Calculated properties

PET-OMat-S (machine-learned potential) predicts that MnFe2Si in Fm-3m (under biaxial strain of -1.6% in the (110) plane) has a lowest optical phonon at the zone centre (negative if imaginary) of 271.9 cm⁻¹. PET-MAD-S 1.6 (machine-learned potential) predicts that ordered Lu2Te0.5S2.5 in Pm has an energy of formation of -2.17 eV per atom. PBEsol gives HfAg2In in F-43m an elastic constant C44 of 60.32 GPa, a Drude plasma energy (mean over directions) of 4.650 eV, a resistivity times mean free path, ρλ (mean over directions) of 13.39 10⁻¹⁶ Ω m² and a Poisson's ratio (Hill average) of 0.403. HISS+SOC gives Li2YBiTe4 in P2/m a computed band gap of 1.34 eV. r2SCAN predicts that Ba2PtZnN in P4/mmm has an energy of formation of -0.46 eV per atom. r2SCAN predicts that TiTaVRh in F-43m has an energy of formation of -0.35 eV per atom. HSE06 predicts that Ti2IrAg in P4/mmm has a volume of 15.8 Å³ per atom. r2SCAN predicts that ZnCd3SSe2Te in Amm2 has a volume of 27.8 Å³ per atom. r2SCAN+rVV10 gives HfSTe in P-3m1 a lattice constant a of 3.770 Å, a lattice constant c of 12.79 Å, a density of 7.136 g/cm³ and a mean distance to the nearest neighbour of 2.712 Å. r2SCAN predicts that InB3PSb3 in Pmm2 has an energy of formation of 0.23 eV per atom. r2SCAN gives ZnCdInPN4 in Pc an energy of formation of -0.32 eV per atom. vdW-DF-cx predicts that Co4Pt in Immm (remark: doubtful: it includes the strain energy of another functional's geometry) has an energy of formation of 0.00 eV per atom. OFR2 gives LaCuO2 in P6_3/mmc a volume of 17.7 Å³ per atom. When LaCuO2 (R-3m) is measured, the volume is 18.10 Å³/atom (diffraction). PET-OMat-S (machine-learned potential) predicts that LaLuH4 in P4/nmm ((2+2) SL) has a bulk modulus of 72 GPa. HSE06 predicts that Ti3Ge in Cmcm has a density of states within about 0.2 eV of the Fermi level of 0.428 states/eV per atom. RPA@r2SCAN predicts that cotunnite-type calcium hydride has an energy of formation of -0.64 eV per atom. Experimentally, it has a formation enthalpy of -46.6 kcal/mol (orthorhombic).